Simulation summary

AlFeY3S7 (No. 173) by r²SCAN => occupation n_4d per Y atom 1.7, occupation n_3d per Fe atom 6.4, VBM-referenced center of mass of the occupied Fe 3d partial DOS -3.24 eV, occupation n_3p per Al atom 1.6, occupation n_3p per S atom 4.8, VBM-referenced center of mass of the occupied S 3p partial DOS -3.33 eV
AuAgZr6 (No. 200) by r²SCAN => calculated band gap with SOC 0.00 eV
Sb2AsP (Pm) by HSE06 => calculated band gap with SOC 0.00 eV
InPbSbBr6 (No. 163) by r2SCAN+rVV10 => electric field gradient (EFG) V_zz at antimony nuclei 0.50 ×10²¹ V/m², EFG asymmetry parameter η at the Sb site 0.00, magnitude of the Sb quadrupole coupling constant 6.54 MHz, frequency of the uppermost Sb NQR line 1.96 MHz, electric field gradient (EFG) V_zz at bromine nuclei -20.4 ×10²¹ V/m², EFG asymmetry parameter η at the Br site 0.99
ordered Zr0.5Ti1.5Bi (No. 12) by r²SCAN => DOS at E_F 0.50 per eV per atom
Ta3IrK2O12 (No. 166) by HSE06 => maximum absolute local magnetic moment on Ir (atomic-sphere integration) 0.84 μB, maximum absolute local magnetic moment on O (atomic-sphere integration) 0.11 μB
Y2PtSb (Amm2) by r2SCAN+rVV10 => occupation n_4d per Y atom 2.0, occupied Y 4d band centre relative to E_F -2.73 eV, occupation n_5d per Pt atom 9.0, occupied Pt 5d band centre relative to E_F -3.48 eV, occupation n_5s per Sb atom 1.5, occupied Sb 5s band centre relative to E_F -10.31 eV
InNi4Zr (No. 216) by r²SCAN => occupation n_5p per In atom 2.5, occupied In 5p band centre relative to E_F -3.91 eV
Pt12Pd3Ru (No. 123) by r²SCAN => DOS at E_F 1.47 per eV per atom
AuMgCa (No. 189) by r²SCAN => mean net atomic charge of Ca from Bader analysis 1.37 e, mean net atomic charge of Mg from Bader analysis 1.31 e, mean net atomic charge of Au from Bader analysis -2.68 e
(N2H6)(C2O2N8) (No. 2) by r2SCAN+rVV10 => electric field gradient (EFG) V_zz at carbon nuclei 1.47 ×10²¹ V/m², EFG asymmetry parameter η at the C site 0.50, electric field gradient (EFG) V_zz at oxygen nuclei 26.2 ×10²¹ V/m², EFG asymmetry parameter η at the O site 0.21, magnitude of the O quadrupole coupling constant 16.2 MHz, frequency of the uppermost O NQR line 4.83 MHz
CaSeO4 (No. 14) by r²SCAN => occupation n_4p per Se atom 1.4, VBM-referenced center of mass of the occupied Se 4p partial DOS -5.08 eV, occupation n_2p per O atom 5.0, VBM-referenced center of mass of the occupied O 2p partial DOS -1.93 eV
V4NbN2 (No. 12) by r²SCAN => worst-axis resistivity scaling figure of merit ρ_0 × λ 14.6 ×10⁻¹⁶ Ω m²
stenonite (Sr2AlCO3F5) by r2SCAN shifted to the HSE06 gap => refractive index in the long-wavelength limit 1.51, high-frequency dielectric constant ε_∞ 2.29, index of refraction at 589 nm 1.52, double refraction at long wavelengths 0.074, birefringence at 589 nm 0.077, Abbe coefficient 88; vs measured: refractive index 1.527 (stenonite, monoclinic, at 589 nm, single value)
Al3In2Ba3 (No. 194) by r²SCAN => abs. cross section per particle volume (small sphere in water, 400–700 nm) 15 μm²/μm³, abs. cross section per particle volume (small sphere in water, 700–1350 nm) 5.5 μm²/μm³
SnAg4La (No. 216) by r²SCAN => R(450 nm) 64 %, R(550 nm) 69 %, R(633 nm) 68 %, R(650 nm) 69 %
GaZn2Cu9 (No. 123) by r²SCAN => average Bader volume per Cu atom 12.0 Å3, average Bader volume per Zn atom 11.7 Å3, average Bader volume per Ga atom 12.7 Å3
Pu2Ti2O5Te2 (I4/mmm) by r2SCAN+rVV10 => net spin moment 0.9 μB per atom
NiAu5In4 (C2/m) by r²SCAN => worst-axis resistivity scaling figure of merit ρ_0 × λ 17.0 ×10⁻¹⁶ Ω m²
Al2K2Sb3 (No. 14) by r2SCAN+rVV10 => volume per atom 32 Å³ per atom; vs measured: volume 31.62 Å³/atom (293 K, diffraction)
HfTiMnCo (P4mm) by r²SCAN => volume per atom 14 Å³ per atom
Ti8CN7 (No. 225) by r²SCAN => CIELAB lightness 74, color coordinate a* 25, color parameter b* 36, metric chroma C*_ab 43
ZnNi3Si5 (No. 15) by r²SCAN => worst-axis resistivity scaling figure of merit ρ_0 × λ 17.8 ×10⁻¹⁶ Ω m²
C13H12Cl3N3Zn (P-1) by r2SCAN+rVV10 => n-type DOS effective mass 10 m_0, electron effective density of states (Nc) at room temperature 8.1e+20 per cm³, gap to the next-higher conduction band 0.11 eV, hole effective mass m_p* 34 m_0, valence-band density-of-states effective mass 12 m_0, effective density of states in the valence band at room temperature 1.1e+21 per cm³